Calculated properties

According to PET-OMat-S (machine-learned potential), orthorhombic NiZrSi2 in Pmn21, orthorhombic (uniaxial strain ∥ [001]: +3%) has an E_strained − E_unstrained of 4.699 meV per atom and a tension-positive uniaxial stress of 3.479 GPa.
At the GGA-PBEsol level, Ba3Sn2As4 in P21/c (+3.6% uniaxial strain along [001]) (remark: doubtful: the k-points may have missed a band edge, or a crossing of bands) shows an electron effective mass of 0.58 m_0.
According to MACE-MPA-0 (machine-learned potential), cubic PbLi3 in Fm-3m, cubic (at the lattice parameters of Li3Ge) (remark: without LO-TO splitting) has a highest Γ-point phonon frequency of 423 1/cm.
At the r2SCAN meta-GGA level, hexagonal ordered CoTiSi0.5Ge0.5 in P-6m2, hexagonal shows a calculated band gap Eg of 0.00 eV.
As measured, LaAg (Pm-3m) has a C11 of 60.3 GPa (270 K, elastic constant measurement) and a C12 of 43.2 GPa (270 K, elastic constant measurement). At the r2SCAN meta-GGA level, CsCl-type LaAg in Pm-3m shows a D(E) averaged from about 0.2 eV below to about 0.2 eV above EF of 0.827 states/eV per atom, an average electron speed at the Fermi level of 5.436 10⁵ m/s, a G_Hill of 15.92 GPa, an isotropic Young's modulus in the Voigt–Reuss–Hill (VRH) scheme of 43.56 GPa, an elastic tensor component C11 of 67.78 GPa and an elastic tensor component C12 of 48.59 GPa.
At the MACE-MPA-0 (machine-learned potential) level, orthorhombic AgCoC2 in Amm2, orthorhombic shows a formation energy from the elements of 0.98 eV atom⁻¹.
At the DFT-LDA level, cubic SnPdCuAg in F-43m, cubic (remark: doubtful: it includes the strain energy of another functional's geometry) shows a formation energy from the elements of -0.14 eV atom⁻¹.
At the GGA-PBEsol level, tetragonal Bi2HfSrSb4 in P4/mmm, tetragonal shows a volume per atom of 27.2 A^3/atom.
At the r2SCAN meta-GGA level, Si4GeCSn2 in Cm (+1.5% biaxial strain in the (001) plane, other dimensions held) shows an average nearest-neighbor distance ⟨dNN⟩ of 2.225 Å, a shortest bond length from C to its first coordination sphere of 1.943 Å and a largest C–ligand distance in the first coordination shell of 1.980 Å.
At the GGA-PBEsol level, tetragonal ZnPdMg2 in P4/mmm, tetragonal shows a formation energy from the elements of -0.42 eV atom⁻¹.
According to r2SCAN meta-GGA, Pb2AuSbS4 in Pmmm (at 1.5 GPa) has a D(E) averaged from about 0.2 eV below to about 0.2 eV above EF of 0.115 states/eV per atom.
According to PET-MAD-S 1.6+D3(BJ) (machine-learned potential), hexagonal HgKSb in P63/mmc, hexagonal has an incompressibility of 26 GPa.
According to GW (G0W0 from PBE), SiGeO4 in Cmmm (-2.25% biaxial strain in the (001) plane, other dimensions held) has a calculated min. direct gap of 6.280 eV.
At the GGA-PBE level, RbKHgO2 in I4mm (+2.4% uniaxial strain along [001], other dimensions held) shows a calculated min. direct gap of 1.944 eV.
At the GGA-PBE level, tetragonal Zn3AuNi3Pt in P-4m2, tetragonal (under biaxial strain of -1.6% in the (100) plane) shows a calculated band gap Eg of 0.00 eV.
At the PET-OMAD-S (machine-learned potential) level, monoclinic ordered IrPtGe0.5Si1.5 in Pm, monoclinic shows a wavenumber of the lowest-lying optical phonon at the Brillouin zone centre (negative if imaginary) of 59.29 1/cm.
At the r²SCAN+D4 level, monoclinic GaIn2PAs2 in Cm, monoclinic (+2% biaxial (001) strain at constant perpendicular cell length) shows an E_strained − E_unstrained of 9.488 meV per atom and an average in-plane normal stress (+ tensile, − compressive) of 2.877 GPa.
At the GGA-PBEsol level, a sheet of Re2S3Se shows a formation energy from the elements of -0.39 eV atom⁻¹.
According to PBEsol+D3(BJ), MgZnO2 in P3m1 (-1.5% biaxial strain in the (0001) plane) has a volume per atom of 11.5 A^3/atom.
At the SevenNet-0 (machine-learned potential) level, monoclinic ordered W0.6Mo0.4C in Cm, monoclinic (under biaxial strain of +0.75% in the (100) plane) shows a volume per atom of 10.6 A^3/atom.
At the MACE-MPA-0 (machine-learned potential) level, tetragonal Ti2N2O in I4/mmm, tetragonal shows a formation energy from the elements of -2.06 eV atom⁻¹.
According to MACE-MPA-0 (machine-learned potential), orthorhombic WVCN in Pmm2, orthorhombic has a G_Hill of 128.7 GPa, an isotropic Young's modulus in the Voigt–Reuss–Hill (VRH) scheme of 339.1 GPa, a Hill-averaged Poisson ratio of 0.317, an isotropic aggregate VP of 6.535 km s⁻¹, a polycrystalline shear wave velocity of 3.380 km s⁻¹ and a Debye temperature from elastic constants of 529.8 K.
According to GGA-PBE, monoclinic MoHfO5 in Pm, monoclinic (uniaxial strain ∥ [100]: -3%) has a calculated min. direct gap of 0.554 eV.
When unstrained Ti3Ga (P63/mmc) is measured, the volume is 16.54 Å³/atom (diffraction). According to r2SCAN meta-GGA, D019 Ti3Ga in P63/mmc (-0.75% biaxial strain in the (0001) plane) has a volume per atom of 16.0 A^3/atom.
In the lab, unstrained MnS (Fm-3m) shows a density of 4 g/cm³ (green form). At the GGA-PBE level, tetragonal manganese sulfide in I-4m2, tetragonal (under biaxial strain of -2.25% in the (001) plane) shows a lattice parameter a of 3.824 Å, a c-axis lattice parameter of 5.543 Å, a density of 3.564 g/cm3, an average nearest-neighbor distance ⟨dNN⟩ of 2.361 Å, a shortest bond length from Mn to its first coordination sphere of 2.361 Å and a largest Mn–ligand distance in the first coordination shell of 2.361 Å.
At the GGA-PBEsol level, rutile tin dioxide in P42/mnm, tetragonal (under uniaxial strain of +3% in the [001] direction, other dimensions fixed) shows a wavenumber of the lowest-lying optical phonon at the Brillouin zone centre (negative if imaginary) of 122.8 1/cm.
At the GGA-PBEsol level, PbSn4S5 in I4/mmm (+2% uniaxial strain along [001]) shows an avg. transverse strain εT of -0.190 %.
At the PBE+D3(BJ) level, HfZrCl4F4 in P2 shows a wavenumber of the lowest-lying optical phonon at the Brillouin zone centre (negative if imaginary) of 30.49 1/cm and a relative permittivity εr (electronic contribution, averaged over directions) of 2.707.
According to r²SCAN+D3(BJ), trigonal CuAu2ClBr2 in P3m1, trigonal (remark: doubtful: it includes the strain energy of another functional's geometry) has a formation energy from the elements of -0.07 eV atom⁻¹.
According to GGA-PBE, Ru2Pd2Si3Ge in Pm has a formation energy from the elements of -0.54 eV atom⁻¹.
At the r2SCAN meta-GGA level, rock-salt cesium bromide in Fm-3m, cubic (under biaxial strain of -3% in the (001) plane) shows a wavenumber of the lowest-lying optical phonon at the Brillouin zone centre (negative if imaginary) of 66.45 1/cm.
According to GGA-PBE, hexagonal Ga6Co6Mg in P6/mmm, hexagonal has a maximum spin magnetic moment on a single atom of 0.690 μB.